Simulation summary

Crystal & Symmetry & measured & Method & Remark & E$_{f}$ [eV atom⁻¹] \\
\hline
Pb$_{2}$Sn$_{4}$Se$_{5}$Te & P3m1 & - & HSE & doubtful: it includes the strain energy of another functional's geometry & -0.44 \\
Mg2ScAg & P4mm & - & HSE & doubtful: it includes the strain energy of another functional's geometry & -0.14 \\
SrZrF$_{6}$ & P312 & - & MS0 & - & -3.88 \\
CdBe$_{7}$S$_{5}$Se$_{3}$ & P3m1 & - & r²SCAN & - & -1.01 \\
TiZr4S3Se7 & P3m1 & - & rVV10 & - & -1.38 \\
BaSr$_{2}$Sb$_{2}$ & P$\bar{3}$m1 & - & r²SCAN & - & -1.27 \\
Ba$_{2}$GaTaO$_{6}$ & Fm$\bar{3}$m & - & r²SCAN & - & -3.01 \\
Sc2MoAl3 & R-3m & - & PET-OMat-S (machine-learned potential) & - & -0.42 \\
K$_{2}$Ag$_{2}$SeTe & P$\bar{6}$m2 & - & LDA & - & -0.63 \\
YAl3Hf2N4 & Cm & - & rVV10 & - & -1.00 \\
ordered YAs$_{0.25}$Sb$_{0.75}$ & Cmmm & - & GGA-PBEsol & - & -1.28 \\
In$_{4}$AlGaAs$_{4}$Sb$_{2}$ & P1 & - & r²SCAN & - & -0.35 \\
MgNbCu$_{4}$ & F$\bar{4}$3m & - & r²SCAN & - & 0.08 \\
WTaAl$_{2}$ & Cmmm & - & r2SCAN+rVV10 & doubtful: it includes the strain energy of another functional's geometry & -0.08 \\
TaW & P4/nmm & - & RPA@r2SCAN & - & -0.06 \\
VRh & Cmmm & - & LDA & - & -0.41 \\
La2InGa & P4/mmm & - & HSE & doubtful: it includes the strain energy of another functional's geometry & -0.63 \\
SrPd$_{2}$Au$_{4}$ & I4/mmm & - & r2SCAN-L & doubtful: it includes the strain energy of another functional's geometry & -0.44 \\
NbNi6Ga & P4/mmm & - & GGA-PBEsol & - & -0.36 \\
hR24-WB$_{3}$ & - & - & RPA@r2SCAN & - & -0.28 \\
Rh$_{3}$Cu$_{2}$In & P4/mmm & - & GGA-PBEsol & - & -0.02 \\
Cr2Se3S & Cm & - & LDA & doubtful: it includes the strain energy of another functional's geometry & -0.54 \\
Ga$_{2}$BiPO$_{8}$ & Cmmm & - & LDA & - & -1.70 \\
BaMgC$_{2}$O$_{6}$ & R$\bar{3}$ & BaMgC2O6 (R-3c): formation enthalpy -2351 kJ/mol (298.15 K, temperature dependence of the solubility product) & RPA@r2SCAN & - & -2.34 \\
Sr2BaGa & P4mm & - & MS1 & - & -0.18 \\
Ta2Nb3V & R-3m & - & PET-OMat-S (machine-learned potential) & - & 0.09 \\
NbZrTa$_{2}$Si$_{2}$ & Fmm2 & - & PET-MAD-S 1.6 (machine-learned potential) & - & -0.66 \\
HfNiCuSi$_{2}$ & I$\bar{4}$m2 & - & SevenNet-0 (machine-learned potential) & - & -0.62 \\
ordered Ga$_{0.2}$Al$_{0.8}$P & Imm2 & - & r2SCAN+D4 & - & -0.69 \\
monoclinic Ti₂NbGeSi₅ & C2 & - & GGA-PBEsol & - & -0.63 \\
Ba$_{3}$SrAsSe$_{2}$I & Pm & - & GGA-PBEsol & - & -1.76 \\
KScCdF$_{6}$ & P312 & - & r2SCAN+SOC & - & -3.38 \\